First-principles data

Calculations on orthorhombic ordered PbSe0.25Te0.75 (Pmmm, orthorhombic) with vdW-DF3-opt2 yield an average volume per atom of 33.1 A^3/atom.
Calculations on cubic Sn6SiO8 (F-43m, cubic) (+1.12% shear deformation between [110] and [001]) with DD-r²SCANH+SOC yield a calculated bandgap energy of 2.98 eV.
With LDA+SOC, we obtain for trigonal LiLaSTe (P3m1, trigonal) an average volume per atom of 27.6 A^3/atom.
Calculations on orthorhombic ScSCl (Pmmn, orthorhombic) with r²SCAN+D3(BJ) yield a calculated bandgap energy of 2.36 eV.
Calculations on cubic ZrN (uniaxial strain ε = -2.4% along [001]) with revTPSS yield an average volume per atom of 11.8 A^3/atom. In the lab, unstrained ZrN (Fm-3m) shows a volume of 11.99 Å³/atom (diffraction).
With HSE03, we obtain for monoclinic ordered Zn0.25Cd0.75S0.25Se0.5Te0.25 (Cm, monoclinic) (uniaxial strain ε = +3% along [010]) a lowest q = 0 optical phonon frequency ν_opt (minus sign if imaginary) of 36.58 cm^-1.
Calculations on rhombohedral ordered Mg0.2Cd0.4Hg0.4Te (R3m, rhombohedral) with r²SCAN+SOC yield a calculated smallest valence-to-conduction band gap at the same k-point of 0.205 eV.
With MGGAC, we obtain for tetragonal LiAgAl2Te4 (I-4, tetragonal) a CBM effective mass of 0.44 m₀.
Calculations on monoclinic RbLiCd3O4 (Cm, monoclinic) with PBEsol+D3 (remark: doubtful: it includes the strain energy of another functional's geometry) yield an E_f of -1.27 eV/atom.
With DFT-PBEsol, we obtain for tetragonal W2Pt3 (I4/mmm, tetragonal) an incompressibility of 305 GPa.
With DFT-HSE06, we obtain for orthorhombic WRu (Pmma, orthorhombic) a calculated bandgap energy of 0.00 eV. Experimentally, WRu (phase not stated) has a band gap of 0 eV (a metal, no gap).
Calculations on tetragonal AuGaTe2 (I-42d, tetragonal) with r²SCAN+SOC yield an E_f of -0.25 eV/atom.
Calculations on Cr3Si-type Ti3Pt with SevenNet-0 (machine-learned potential) (remark: without LO-TO splitting) yield an ω_max(Γ) of 214 cm^-1.
Calculations on orthorhombic Ta2NbIr (Ama2, orthorhombic) with AM05 yield a near-Fermi-level density of states (DOS, window half-width ≈ 0.2 eV) of 0.528 states/eV per atom.
With GW (G₀W₀@PBEsol), we obtain for hexagonal VP2 (P6/mmm, hexagonal) a near-Fermi-level density of states (DOS, window half-width ≈ 0.2 eV) of 0.805 states/eV per atom and a mean Fermi velocity ⟨vF⟩ of 4.736 10⁵ m/s.
Calculations on monoclinic AlInGa4P2Sb4 (Cm, monoclinic) with PET-OMat-S (machine-learned potential) yield an incompressibility of 49 GPa.
Calculations on tetragonal HfNi (P4/nmm, tetragonal) with r²SCAN+rVV10 yield an E_f of -0.25 eV/atom. When HfNi (Cmcm) is measured, the formation enthalpy is -96.7 kJ/mol (by direct synthesis calorimetry).
Calculations on tetragonal MgAl2S4 (P-42m, tetragonal) with HSE12 yield an average volume per atom of 21.7 A^3/atom. When MgAl2S4 (Pnma) is measured, the volume is 19.10 Å³/atom (diffraction).
Calculations on TaSi2C3 (P3m1) with RPA@r²SCAN yield an E_f of -0.04 eV/atom.
Calculations on tetragonal ordered Hg0.6Zn0.4Te (I-4m2, tetragonal) with BLYP yield a lowest q = 0 optical phonon frequency ν_opt (minus sign if imaginary) of 22.34 cm^-1.
With PET-OMat-S (machine-learned potential), we obtain for Ga2InNAs2 (Cm) a highest Γ-point phonon frequency of the simulation cell of 526.8 cm^-1.
Calculations on tetragonal Sr2RuN2 (I4/mmm, tetragonal) with SCAN+rVV10 yield an average volume per atom of 19.0 A^3/atom.
With DFT-r2SCAN, we obtain for tetragonal AsNO (P-4, tetragonal) (remark: without LO-TO splitting) an ω_max(Γ) of 970 cm^-1.
With PET-OMat-S+D3(BJ) (machine-learned potential), we obtain for Ba4SbBr5 (Immm) an incompressibility of 22 GPa.
With HSE12, we obtain for trigonal ordered Na0.5Li0.5BeP (P-3m1, trigonal) (keeping the NaLiBe2As2 lattice) a calculated smallest valence-to-conduction band gap at the same k-point of 2.958 eV.
With PET-OMat-S (machine-learned potential), we obtain for rhombohedral MgGeS2 (R-3m, rhombohedral) a stiffness matrix element C44 of 49.13 GPa, a Poisson's ratio (Voigt–Reuss–Hill average) of 0.234, a longitudinal sound speed in the polycrystalline material of 5.969 km/s, a transverse sound velocity vt of the polycrystalline aggregate of 3.517 km/s and an elastic Debye temperature θD of 433.0 K.
Calculations on Ti2N2O (Cmc21) with DFT-r2SCAN yield an elastic Debye temperature θD of 433.1 K.
With DFT-PBEsol, we obtain for orthorhombic CsMgZn3As3 (Pmm2, orthorhombic) (remark: without LO-TO splitting) an ω_max(Γ) of 308 cm^-1.
With DFT-PBEsol, we obtain for trigonal ordered Ga0.5Al0.5As0.5Sb0.5 (P3m1, trigonal) (P = 2 GPa) (remark: without LO-TO splitting) an ω_max(Γ) of 338 cm^-1.
Calculations on trigonal CsTlSnF6 (P312, trigonal) with DFT-r2SCAN (remark: without LO-TO splitting) yield an ω_max(Γ) of 552 cm^-1.
Calculations on monoclinic BeMg3SeTeS2 (Cm, monoclinic) with DFT-r2SCAN yield an E_f of -1.29 eV/atom.
With DFT (LDA), we obtain for tetragonal HfPt2B2 (I4/mmm, tetragonal) a near-Fermi-level density of states (DOS, window half-width ≈ 0.2 eV) of 0.314 states/eV per atom.